Computed values

Compound  Symmetry  System  Theory  Remark  Result  experiment
orthorhombic FeCo₄Pt₆Cu  Pmm2, orthorhombic  -  EAM (force field)  -  lowest zone-center optical phonon frequency (negative if imaginary) 65.36 cm⁻¹  -
tetragonal Mn₂AgSnTe₄  I4̄2m, tetragonal  -  PBEsol  -  DOS near EF (about ±0.2 eV) 0.476 states/eV per atom; largest local magnetic moment (spin contribution) 3.880 Bohr magnetons  -
cubic MnAl₁₂  Im3̄, cubic  (001) biaxial strain, ε∥ = +1.5%, ε⊥ = 0  PBEsol  -  DOS near EF (about ±0.4 eV) 0.312 states/eV per atom; E_strain 4.993 meV per atom; mean in-plane normal stress in the tension-positive convention 3.240 GPa  -
rhombohedral LiHgSeH  R3̄m, rhombohedral  -  PET-OMat-S (machine-learned potential)  -  volume per atom 18.9 Å3/atom  -
monoclinic Cu₂Si₂PBi₃  C2, monoclinic  -  r2SCAN  -  ΔHf 0.20 eV per atom  -
tetragonal CuCd₂AlTe₄  I4̄2m, tetragonal  -  GAM  -  ΔHf -0.18 eV per atom  -
tetragonal Y₃ZrIr₂Rh₂  P4mm, tetragonal  -  r2SCAN  -  ΔHf -0.92 eV per atom  -
trigonal ScTiGeN  P3̄m1, trigonal  -  PBEsol  -  ΔHf -1.37 eV per atom  -
monoclinic NbMoW₅  Cm, monoclinic  biaxial ε∥ = +3%, (001) plane  MACE-MPA-0 (machine-learned potential)  -  volume per atom 16.8 Å3/atom  -
Ag2CuGeSe4  I-4  -  PBEsol  -  volume per atom 23.4 Å3/atom  -
tetragonal Ta₂Ru₄NiIr  P4/mmm, tetragonal  -  PBEsol  -  ΔHf -0.32 eV per atom  -
LaMn2Sn2  I4/mmm  -  MS-PBEl  not the ground state; doubtful: it includes the strain energy of another functional's geometry  ΔHf -0.38 eV per atom  -
orthorhombic MgZnSe₂  Pmm2, orthorhombic  -  CAM-B3LYP  -  calculated bandgap energy 5.52 eV  -
Cr3Sn  Pm-3n  on the lattice of Cr3Al  BEEF-vdW  -  DOS near EF (about ±0.2 eV) 0.832 states/eV per atom; Hill-averaged shear modulus GH 136.0 GPa; modulus of elasticity (Hill average) 359.3 GPa; elastic constant C11 577.3 GPa; elastic constant C12 213.4 GPa; elastic constant C44 111.8 GPa  -
trigonal InSb₅Te₉  P3m1, trigonal  -  r2SCAN+D3(BJ)  -  elastic constant C44 8.50 GPa; Poisson's ratio (Hill) 0.310  -
tetragonal ZrIr₂SiGe  I4mm, tetragonal  -3% strain applied along the [001] axis  PET-MAD-S 1.6 (machine-learned potential)  -  E_strain 14.43 meV per atom; σ_uniaxial (tensile > 0) -9.191 GPa  -
trigonal Cu₂AuTe₆  P3̄1m, trigonal  -  r2SCAN  -  DOS near EF (about ±0.2 eV) 0.490 states/eV per atom  -
hexagonal TiZnSn  P6₃/mmc, hexagonal  -  PBEsol  -  lowest zone-center optical phonon frequency (negative if imaginary) 57.46 cm⁻¹  -
hexagonal PtHg₅  P6̄2m, hexagonal  -  RPA@r2SCAN  doubtful: it includes the strain energy of another functional's geometry  ΔHf 0.12 eV per atom  -
rhombohedral LaLuAl₂O₆  R32, rhombohedral  -  r2SCAN  -  average electron effective mass 1.48 m0  -
rhombohedral SrBiFeNbO₆  R3, rhombohedral  biaxial ε∥ = -2.25%, (0001) plane  PBEsol+U  -  total magnetic moment per atom 0.40 μ_B/atom  -
rhombohedral Si₅CSn₄  R3m, rhombohedral  biaxial ε∥ = +1%, (112̄0) plane  PET-OMAD-S (machine-learned potential)  -  volume per atom 23.5 Å3/atom  -
tetragonal KCeRu₂O₆  P4/mmm, tetragonal  -  PBEsol  -  DOS near EF (about ±0.2 eV) 1.022 states/eV per atom; spin polarisation near the Fermi level 43.62 %  -
CdCoF5  Immm  +2.4% shear strain between [010] and [001]  vdW-DF-cx  -  total magnetic moment per atom 0.50 μ_B/atom  -
tetragonal CaMn₂P₂  I4/mmm, tetragonal  biaxial ε∥ = +0.5%, (001) plane  LDA  -  DOS near EF (about ±0.2 eV) 0.790 states/eV per atom; spin polarisation near the Fermi level -26.62 %; largest local magnetic moment (spin contribution) 0.849 Bohr magnetons  unstrained CaMn2P2 (P-3m1): ordered moment = 4.2 μB (single crystal, for Mn, 6 K, single-crystal neutron diffraction)
monoclinic Y₈CoAg₂  C2/m, monoclinic  +1.5% strain applied along the [001] axis  r2SCAN  -  length of lattice vector a 17.36 Å; lattice constant b 5.233 Å; lattice constant c 6.880 Å; crystal density 5.521 g/cm^3; average nearest-neighbor distance 2.871 Å; shortest center-to-vertex distance in the Ag coordination polyhedron 2.882 Å  -
cubic SrCaOsH₆  F4̄3m, cubic  -  MACE-MPA-0 (machine-learned potential)  -  incompressibility 60 GPa  -
orthorhombic Fe₃B  Pnma, orthorhombic  -  r2SCAN  -  total magnetic moment per atom 1.71 μ_B/atom  -
monoclinic SrCd₂Br₆  C2/m, monoclinic  -  LDA  -  average electron effective mass 0.31 m0  -
cubic CuS  F4̄3m, cubic  -  PET-MAD-S 1.6 (machine-learned potential)  -  volume per atom 17.2 Å3/atom  CuS (P63/mmc): volume = 16.96 Å³/atom (295 K, diffraction)
monoclinic Cs₂CaZn₂S₄  C2/m, monoclinic  +1% strain applied along the [010] axis  HSE06  -  length of lattice vector a 15.57 Å; lattice constant b 4.102 Å; lattice constant c 8.076 Å; crystal density 3.835 g/cm^3; average nearest-neighbor distance 2.654 Å; shortest center-to-vertex distance in the Zn coordination polyhedron 2.285 Å  -
monoclinic SrCuF₆  C2/m, monoclinic  in the unit cell of CaCuF₆  r2SCAN  -  DOS near EF (about ±0.2 eV) 0.496 states/eV per atom  -